When a Sn_Al center (site 2 of 7) in Al4W (No. 8) (substituted fraction x = 1/24) is calculated with r²SCAN+SOC, the density of states within about 0.4 eV of the Fermi energy is 0.248 states/eV per atom. When InSc2Se (No. 194) is calculated with HSE06 (remark: doubtful: it includes the strain energy of another functional's geometry), the ΔH_f is -1.12 eV per atom. When ordered LaRuGe0.5Si0.5 (No. 99) is calculated with r2SCAN, the cell length a is 4.290 angstrom and the unit-cell edge length c is 7.134 angstrom. When the (010) face of PbLiCsSe2 (No. 12) (t_film = 9.0 Å) is calculated with r²SCAN+rVV10, the surface formation energy is 0.28 J/m2. We ran PBEsol on Al2PtRh (No. 65) and found that its density of states within about 0.4 eV of the Fermi energy is 0.317 states/eV per atom. When Fe2CoAl (F-43m) is calculated with PBEsol, the compression modulus is 200 GPa. When a Ba_Rb center in ordered Cs0.75Rb0.25Br (No. 139) (substituted fraction x = 1/5) is calculated with optB88-vdW (remark: doubtful: it includes the strain energy of another functional's geometry), the substitution energy E_sub is 1.03 eV. We ran MN15-L on a P_Se center (6-fold site) in Al2Ca2Se5 (No. 164) (substituted fraction x = 1/20) (remark: doubtful: the moment doesn't fit the electron count, so bands are partly filled on this k-mesh) and found that its net magnetic moment of the simulation cell (spin only) is 0.778 μ_B and its maximum local spin moment is 0.380 μ_B. When a Cd_Ca center in SnAl5Ca2Sr3 (No. 187) (25% Cd doping) is calculated with WC, the density of states within about 0.4 eV of the Fermi energy is 0.469 states/eV per atom. When the (001) surface of Sc2NiCu6 (C2/m) (11.2 Å film) is calculated with PBEsol, the surface formation energy is 1.51 J/m2. When ZnP2 (No. 33) is calculated with LDA (remark: doubtful), the hole effective mass (harmonic mean over directions) is 0.389 m0. Measurements on ZnP2 (P21/c) find a hole mass of 4.27 m_e (along a, exciton reflectivity and transmission spectra). We ran PBEsol on RhZnCuO4 (No. 74) and found that its density of states within about 0.4 eV of the Fermi energy is 0.608 states/eV per atom. We ran rev-vdW-DF2 on NbCr2Se5S (Cm) and found that its cell volume per atom is 20.1 Å^3/atom. When Sc4IrCu2Al (R-3m) is calculated with PBEsol, the elastic stiffness coefficient c33 is 202.9 GPa, the elastic stiffness coefficient c44 is 43.58 GPa, the Hill-averaged Poisson ratio is 0.307, the longitudinal sound velocity v_l (polycrystalline) is 5.169 km/s, the S-wave velocity of the polycrystalline material is 2.726 km/s and the Debye temperature from elastic wave velocities is 352.1 K. When a Cl_O center (site 2 of 5) in ordered Mg0.2Zn0.8O (No. 160) (substituted fraction x = 1/20) is calculated with PBEsol (remark: doubtful), the substitution energy E_sub is 2.27 eV. When Sc2AsSb (P4/mmm) is calculated with PET-OMat-S (machine-learned potential), the polycrystalline shear modulus in the Voigt-Reuss-Hill approximation is 39.67 GPa, the Hill Young's modulus E_H is 100.6 GPa, the elastic stiffness coefficient c11 is 122.2 GPa, the elastic stiffness coefficient c12 is 67.74 GPa, the elastic stiffness coefficient c13 is 26.11 GPa and the elastic stiffness coefficient c33 is 166.2 GPa.